Compound & Symmetry & expt. & Theory & Result \\
\hline
manganese platinum iodide (MnPtI6) & No. 162 & - & HSE06 & computed minimum direct energy gap 1.69 eV; computed Eg (with SOC) 1.27 eV \\
BeK2SiSe4 & No. 70 & - & HSE06 & computed minimum direct energy gap 3.28 eV; computed Eg (with SOC) 3.09 eV \\
(CH3NH3)2AgRuCl6 & No. 2 & - & HSE06 & computed minimum direct energy gap 2.13 eV \\
InZrF5 & P21/c & - & HSE06 & computed minimum direct energy gap 4.21 eV; computed Eg (with SOC) 4.17 eV \\
rubidium potassium beryllium arsenide (Rb2K2BeAs2) & No. 166 & - & HSE06 & computed minimum direct energy gap 1.51 eV; computed Eg (with SOC) 1.42 eV \\
Na2BaThTe4 & P2/m & - & HSE06 & computed minimum direct energy gap 1.88 eV; computed Eg (with SOC) 1.64 eV; computed Eg^dir (with SOC) 1.64 eV \\
CaGe3Se4 & No. 6 & - & HSE06 & computed minimum direct energy gap 0.92 eV; computed Eg (with SOC) 0.89 eV \\
15R-SiC & - & SiC (3C, F-43m): smallest direct gap 5.8 eV (X5v-X1c critical point transition, assigned with band calculation, reflectivity) & GW (G0W0@r2SCAN) & computed minimum direct energy gap 4.63 eV; Z_VBM 0.80; quasiparticle residue at the bottom of the conduction band 0.83 \\
sodium thallium gadolinium oxide (Na2TlGdO4) & No. 69 & - & HSE06 & computed minimum direct energy gap 2.21 eV; computed Eg (with SOC) 2.17 eV \\
CeAsO4 & No. 141 & - & r2SCAN+U & computed minimum direct energy gap 1.87 eV \\
sodium gold bromide (Na6AuBr8) & No. 139 & - & HSE06 & computed minimum direct energy gap 1.48 eV; computed Eg (with SOC) 1.44 eV \\
copper palladium oxide (CuPdO3) & No. 2 & - & HSE06 & computed minimum direct energy gap 2.50 eV \\
ZnGeO3 & No. 15 & - & HSE06 & computed minimum direct energy gap 4.03 eV; computed Eg (with SOC) 3.87 eV \\
cadmium manganese neptunium oxide (Cd2MnNpO6) & No. 148 & - & HSE06 & computed minimum direct energy gap 2.07 eV \\
sodium lead bismuth bromide (NaPb2BiBr8) & No. 10 & - & HSE06 & computed minimum direct energy gap 3.40 eV; computed Eg (with SOC) 2.19 eV; computed Eg^dir (with SOC) 2.41 eV \\
KCsSiSe3 & No. 12 & - & HSE06 & computed minimum direct energy gap 3.05 eV; computed Eg (with SOC) 2.94 eV \\
CoGa(BO3)2 & R-3 & - & HSE06 & computed minimum direct energy gap 4.31 eV; computed Eg (with SOC) 4.25 eV \\
CaSnO3 & R-3 & band gap 4.4 eV (powder, optical absorption) & GW (G0W0@r2SCAN) & computed minimum direct energy gap 5.76 eV; Z_VBM 0.77; quasiparticle residue at the bottom of the conduction band 0.84; computed Eg (with SOC) 5.47 eV; computed Eg^dir (with SOC) 5.75 eV \\
Ba5B4O10F2 & No. 15 & - & HSE06 & computed minimum direct energy gap 6.36 eV; computed Eg (with SOC) 6.34 eV \\
cesium cerium neptunium sulfide (Cs2Ce2NpS6) & No. 12 & - & HSE06 & computed minimum direct energy gap 2.40 eV \\
strontium magnesium chloride (Sr2MgCl6) & No. 14 & - & r2SCAN+rVV10 & computed minimum direct energy gap 6.33 eV \\
sodium thallium uranium chloride (Na2TlUCl6) & No. 146 & - & r2SCAN+U & computed minimum direct energy gap 2.52 eV; computed Eg (with SOC) 1.94 eV \\
MnMgSiO5 & No. 2 & - & HSE06 & computed minimum direct energy gap 3.33 eV \\
Rb2PbNpO6 & Fm-3m & - & HSE06 & computed minimum direct energy gap 2.45 eV \\
chalcopyrite CdSnP2 & I-42d & band gap 1.16 eV (chalcopyrite), band gap 1.17 eV (chalcopyrite, direct, lowest interband transition A) & HSE06 & computed minimum direct energy gap 1.20 eV; computed Eg (with SOC) 1.19 eV; computed Eg^dir (with SOC) 1.19 eV \\
C4H12N10O8 & No. 2 & - & HSE06 & computed minimum direct energy gap 2.72 eV; computed Eg (with SOC) 2.56 eV \\
GdICl2 & No. 12 & - & HSE06 & computed minimum direct energy gap 4.60 eV; computed Eg (with SOC) 3.98 eV \\
Ag2LiPS4 & No. 121 & - & HSE06 & computed minimum direct energy gap 2.92 eV; computed Eg (with SOC) 2.77 eV \\
cesium lanthanum gallium chloride (Cs2LaGaCl6) & No. 225 & - & HSE06 & computed minimum direct energy gap 4.16 eV; computed Eg (with SOC) 4.10 eV \\
magnesium protactinium nitride (Mg2PaN3) & No. 71 & - & HSE06 & computed minimum direct energy gap 3.22 eV; computed Eg (with SOC) 2.89 eV; computed Eg^dir (with SOC) 3.01 eV \\
francium yttrium copper sulfide (FrYCuS3) & No. 63 & - & HSE06 & computed minimum direct energy gap 1.13 eV \\
alpha-rhombohedral B & - & B (amorphous): smallest direct gap 1.38 eV (film, from spectral dependence of imaginary permittivity, optical constants) & GW (G0W0@r2SCAN) & computed minimum direct energy gap 2.51 eV; Z_VBM 0.80; quasiparticle residue at the bottom of the conduction band 0.82 \\